SrSeO3 (No. 14) by PBE → magnetic moment per atom 0.00 μB per atom
Co5Ni3 (No. 194) by r²SCAN → cell volume per atom 10.7 A^3/atom
Mg2Cu3Si-type Mn2Co3Ge by PBE with spin-orbit coupling in second variation → magneto-crystalline anisotropy coefficient K within GGA-PBE 0.38 MJ/m³, E_MCA per magnetic atom from DFT-PBE 0.037 meV, orbital moment at the site with the largest magnetic moment (PBE) 0.019 μB
BaMnSi (No. 129) by r2SCAN, under hydrostatic pressure → bulk modulus under hydrostatic pressure 24 GPa
Cu3AuBe2 (No. 20) by r²SCAN → rigidity modulus 55 GPa, Young's modulus 148 GPa
SeO2 (Cmce) by r²SCAN → computed Eg^dir 4.25 eV
LaMg3Sb3 (No. 194) by HSE06 → computed Eg^dir 1.65 eV
BaBeAs2 (No. 11) by PBE → ΔHf -0.67 eV/atom
Bi3AsO6 (R-3m) by HSE06 → computed Eg^dir 3.35 eV
CuPO3 (No. 146) by PBE → magnetic moment per atom 0.00 μB per atom
Na2Ti3O6 (No. 12) by r²SCAN (remark: the magnetic order is undecided) → maximum on-site magnetic moment 0.48 μB, magnetization 0.00 T, Fermi-level spin polarization magnitude 0.0 %, magnetic energy difference ΔE = E_other − EFM (lowest-energy other order) -1 meV per magnetic atom
La2NiMoO6 (P21/c) by r²SCAN → magnetic moment per atom 0.00 μB per atom
TbZn2 (No. 74) by PBE → cell volume per atom 20.3 A^3/atom [experiment: volume 20.31 Å³/atom (diffraction)]
RbCuO (No. 139) by r²SCAN → cell volume per atom 21.8 A^3/atom [experiment: volume 22.04 Å³/atom (diffraction)]
GdNi2Ge2 (I4/mmm) by r²SCAN → magnetic moment per atom 0.00 μB per atom
Li2ZnO2 (P222) by r²SCAN → ΔHf -1.74 eV/atom
K3CuC4 (No. 194) by HSE06 → computed electronic band gap 3.98 eV
Ti4Nb3Ga (No. 229) by PBE → rigidity modulus 10 GPa, Young's modulus 29 GPa
CoMnVN3 (No. 9) by r²SCAN → cell volume per atom 11.2 A^3/atom
Tl3PS6 (P1) by HSE06 → computed electronic band gap 2.61 eV
Lu2Co15Cu2 (C2/m) by r²SCAN → cell volume per atom 12.4 A^3/atom
Ag2ZnZr2F14 (No. 12) by r²SCAN → ΔHf -2.94 eV/atom
MgS (No. 186) by the Bethe-Salpeter equation (on r2SCAN's bands) → BSE binding energy of the lowest singlet exciton 0.287 eV, energy of the first bright exciton relative to the lowest singlet exciton 0.000 meV, energy of the first non-dark singlet exciton relative to the lowest singlet 0.000 meV, total oscillator strength of the first bright excitonic transition 1.29 per nm³, oscillator strength of the first bright exciton along its strongest polarization direction 3.9 per nm³, singlet–triplet exchange splitting of the lowest exciton 28.8 meV
GdRhP (I41md) by r²SCAN → D_calc 8.56 g/cm^3, formation energy ΔEcp relative to the most competing phases -67 meV atom⁻¹, crystal binding energy relative to isolated atoms 5.64 eV/atom, density of states at the Fermi energy 0.41 per eV per atom
Cs3PO3Se (No. 11) by r²SCAN → D_calc 4.45 g/cm^3, formation energy ΔEcp relative to the most competing phases -37 meV atom⁻¹, crystal binding energy relative to isolated atoms 4.14 eV/atom
Li4CoO2F3 (No. 166) by r2SCAN+rVV10 → ΔHf -2.64 eV/atom
BaPtSn2Sb (No. 107) by r²SCAN → computed electronic band gap 0.00 eV
LiLa4RhO8 (No. 65) by r²SCAN → current spin polarization along the optimal direction 0.0 %, maximal altermagnetic spin-splitting energy 0.00 eV, mean altermagnetic band splitting 0.000 eV
BaMo2O4 (P-1) by r2SCAN+U → cell volume per atom 15.6 A^3/atom
Mg5CdBi4 (R3m) by r²SCAN → D_calc 6.10 g/cm^3, formation energy ΔEcp relative to the most competing phases 30 meV atom⁻¹, crystal binding energy relative to isolated atoms 2.12 eV/atom, density of states at the Fermi energy 0.08 per eV per atom
LuFeO3 (No. 70) by r2SCAN+U → D_calc 7.24 g/cm^3, formation energy ΔEcp relative to the most competing phases 135 meV atom⁻¹ [experiment: LuFeO3 (Pnma): density 8.46 g/cm³ (single crystal, X-ray density, X-ray diffraction)]
RbKS (P-43m) by r²SCAN → cell volume per atom 36.5 A^3/atom